{"formula": "Ge3SiO8", "sg": "P2", "case": "-2.25% biaxial strain in the (100) plane, other dimensions held", "xc": "HSE06@PBE", "calculated direct band gap [eV]": 5.229}
{"formula": "Se", "sg": "P3121", "case": "-1.2% biaxial strain in the (0001) plane", "xc": "HSE06@PBE", "calculated direct band gap [eV]": 0.893, "expt.": "unstrained Se (P3221): smallest direct gap = 1.95 eV (at an unstated temperature)"}
{"formula": "Sr2MgSn2O7", "sg": "P-421m", "xc": "PBE+D3(BJ)", "calculated direct band gap [eV]": 2.542}
{"formula": "Ge2BiSbS5", "sg": "Cm, #8", "case": "ε_[001] = -1%, uniaxial", "xc": "DFT-LDA", "calculated direct band gap [eV]": 0.405}
{"formula": "zinc-blende ZnSe", "sg": "F-43m", "xc": "HSE06@PBE", "calculated direct band gap [eV]": 2.355, "expt.": "band gap = 2.67 eV (zincblende)"}
{"formula": "CdSnZnO3", "sg": "P4mm", "xc": "HSE06@PBE", "calculated direct band gap [eV]": 1.448}
{"formula": "Ba2TiPbO6 (barium titanium lead oxide)", "sg": "Amm2, #38", "case": "ε_[100] = -3%, uniaxial", "xc": "HSE", "calculated direct band gap [eV]": 2.994}
{"formula": "HfSi5N8", "sg": "Pm, #6", "case": "lattice parameters set to GeSi5N8 values", "xc": "PBE0@PBE", "calculated direct band gap [eV]": 5.372}
{"formula": "Hf2Sn2S7Se", "sg": "Cm", "xc": "HSE", "calculated direct band gap [eV]": 1.029}
{"formula": "Sn3PbS2Se2", "case": "2D slab", "xc": "PBE0@PBE", "calculated direct band gap [eV]": 2.318}
{"formula": "LaAlO3", "sg": "I4/mcm", "xc": "HSEsol", "calculated direct band gap [eV]": 4.991, "expt.": "LaAlO3 (R-3c): band gap = 5.6 eV (single crystal, optical measurement)"}
{"formula": "InGa4PAs4", "sg": "Cm", "xc": "HSE06@PBE", "calculated direct band gap [eV]": 0.808}
{"formula": "Ga3As2Sb", "sg": "P3m1", "case": "+4.5% shear strain between [11-20] and [1-100]", "xc": "GGA-PBEsol", "remark": "doubtful: the gap is so narrow that the bands may be crossed or inverted", "calculated direct band gap [eV]": 0.069}
{"formula": "WMoS4", "case": "sheet, +2% uniaxial strain along a shortest lattice vector", "xc": "GFN1-xTB (tight binding)", "calculated direct band gap [eV]": 1.643}
{"formula": "WSSe", "sg": "P-6m2", "case": "+0.8% biaxial strain in the (0001) plane", "xc": "DFT-LDA", "remark": "doubtful: the gap is so narrow that the bands may be crossed or inverted", "calculated direct band gap [eV]": 0.287, "expt.": "WSSe (alloy, P63/mmc): optical gap = 1.77 eV (1 layer, micro-photoluminescence peak)"}
{"formula": "3C-SiC", "sg": "F-43m", "xc": "HSE03", "calculated direct band gap [eV]": 5.507, "expt.": "smallest direct gap = 6.0 eV (cubic, 300 K)"}
{"formula": "RbSbF6", "sg": "R-3, #148", "xc": "GGA-PBE", "calculated direct band gap [eV]": 4.224}
{"formula": "HfSnO4 (hafnium tin oxide)", "sg": "P4/mmm, #123", "xc": "GGA-PBE", "calculated direct band gap [eV]": 1.018}
{"formula": "SnO (tin oxide)", "sg": "Pmn2_1, #31", "xc": "PBE+D3(BJ)", "calculated direct band gap [eV]": 1.859, "expt.": "SnO (P4/nmm): smallest direct gap = 2.27 eV"}
{"formula": "ilmenite-type LiTaO3", "xc": "PW91", "calculated direct band gap [eV]": 4.539, "expt.": "LiTaO3 (R3c): smallest direct gap = 4.9 eV (298 K)"}
{"formula": "ScNbO4", "sg": "Cmmm", "xc": "HSE", "calculated direct band gap [eV]": 3.580, "expt.": "ScNbO4 (monoclinic wolframite-type, P2/c): band gap = 4.8 eV (powder, UV-vis diffuse reflectance)"}
{"formula": "W2SeTe3", "sg": "P3m1, #156", "xc": "DFT-LDA", "calculated direct band gap [eV]": 0.934}
{"formula": "TiWO5 (titanium tungsten oxide)", "sg": "Amm2, #38", "xc": "LAK", "remark": "doubtful: the gap is so narrow that the bands may be crossed or inverted", "calculated direct band gap [eV]": 0.488}
{"formula": "K4NaCl5 (potassium sodium chloride)", "sg": "R-3m, #166", "case": "(0001) in-plane biaxial strain of +1.2%", "xc": "r²SCAN", "calculated direct band gap [eV]": 5.543}